Calculated properties

Q: What does GGA-PBEsol give for InAl2N3 (Cm) (+3% equibiaxial strain in (010))?
A: The volume is 12.5 Å³ per atom.

In the lab, PtHg2 (P4/mmm) shows a volume of 21.33 Å³/atom (diffraction).
Task: estimate the GGA-PBEsol result for PtHg2 (P4/mmm).
Answer: volume 21.9 Å³ per atom

Q: What does GGA-PBE give for YGa3N4 (Cmmm)?
A: The volume is 11.1 Å³ per atom.

Q: What does PET-OMat-S (machine-learned potential) give for TaNbV2N4 (Pmm2)?
A: The volume is 9.9 Å³ per atom.

In experiments on LuNiSb (F-43m), the volume is 20.04 Å³/atom (diffraction).
Q: What does PBE+U give for half-Heusler LuNiSb?
A: The volume is 20.6 Å³ per atom.

Task: estimate the LDA result for InGa2AsSb2 (I-4m2).
Answer: volume 27.8 Å³ per atom

Q: What does SevenNet-l3i5 (machine-learned potential) give for In3P2As (P3m1) (-1% equibiaxial strain in (0001))?
A: The volume is 27.1 Å³ per atom.

As measured, Ag2Te (P21/c) has a volume of 22.56 Å³/atom (297 K, diffraction).
Q: What does LDA give for antifluorite Ag2Te (Fm-3m)?
A: The volume is 23.2 Å³ per atom.

Q: What does GGA-PBE give for CaBeS4 (P21/c)?
A: The volume is 18.7 Å³ per atom.

In the lab, MoS2 (R3m) at ambient pressure shows a volume of 17.68 Å³/atom (diffraction).
Task: estimate the GFN1-xTB (tight binding) result for 3R-MoS2 (R3m) (at 2 GPa) (remark: doubtful: it relaxed to a cell whose proportions differ from the given one's by over 8%).
Answer: volume 17.2 Å³ per atom

Q: What does GGA-PBEsol give for InGaPAs (I212121) (under uniaxial strain of -1% in the [010] direction)?
A: The volume is 23.9 Å³ per atom.

Q: What does PET-OMat-S+D3(BJ) (machine-learned potential) give for GeSi2O6 (C2) (+1% equibiaxial strain in (010))?
A: The volume is 13.2 Å³ per atom.

In experiments on unstrained CrSi2 (P6422), the volume is 12.02 Å³/atom (diffraction).
Q: What does PET-MAD-S 1.6 (machine-learned potential) give for C40 chromium disilicide (under uniaxial strain of +1.2% in the [0001] direction)?
A: The volume is 11.7 Å³ per atom.

Q: What does GGA-PBEsol give for Ru7Ni (Im-3m)?
A: The volume is 13.4 Å³ per atom.

Task: estimate the GGA-PBE result for PbCaFeTaO6 (F-43m).
Answer: volume 12.9 Å³ per atom

Measurements on Li3P (P63/mmc) find a volume of 14.63 Å³/atom (167 K, diffraction).
Q: What does SevenNet-l3i5 (machine-learned potential) give for hexagonal Li3P (P63/mmc)?
A: The volume is 14.7 Å³ per atom.

Q: What does GGA-PBEsol give for Co2Ni3Si10 (I4/mmm) (pressurized to 6 GPa)?
A: The volume is 12.3 Å³ per atom.

Task: estimate the GGA-PBE result for BaPbZr2O6 (Pmm2).
Answer: volume 15.1 Å³ per atom

Task: estimate the MACE-MPA-0 (machine-learned potential) result for CuAu-I-type Ga2AsSb (under uniaxial strain of +1.5% in the [001] direction).
Answer: volume 26.8 Å³ per atom

Task: estimate the r²SCAN result for CoNi3Ge2Si2 (Pm) (under uniaxial strain of +1% in the [001] direction).
Answer: volume 12.5 Å³ per atom

Q: What does GGA-PBEsol give for TaSi5Ge6 (Pmm2)?
A: The volume is 21.9 Å³ per atom.

When unstrained MgSiO3 (R-3) is measured, the volume is 8.75 Å³/atom (diffraction).
Q: What does r²SCAN give for magnesium metasilicate ilmenite (-1.5% equibiaxial strain in (0001))?
A: The volume is 8.5 Å³ per atom.

Q: What does GGA-PBE give for Ta2N (P-31m) (-1.2% uniaxial strain along [0001])?
A: The volume is 13.4 Å³ per atom.

Task: estimate the GGA-PBEsol result for Mg2AgSn2 (I41/amd) (+1.5% equibiaxial strain in (100)).
Answer: volume 23.4 Å³ per atom